DFT results

* Co6NiPd [Pmn21], 2 + 2 superlattice: GGA-PBEsol formation energy from the elements 0.05 eV/atom
* fcc Ir [Fm-3m]: LDA (VWN) N(E) within ~0.4 eV of E_F 0.929 states/eV per atom, Drude plasma energy ħω_p averaged over directions 10.74 eV, ρ_0λ averaged over transport directions 3.665 10⁻¹⁶ Ω m²; vs expt.: Ir (Fm-3m): product of resistivity and mean free path = 3.8 10⁻¹⁶ Ω m² (film, 295 K, by Fuchs' model, Fuchs-Sondheimer fit of resistivity against thickness)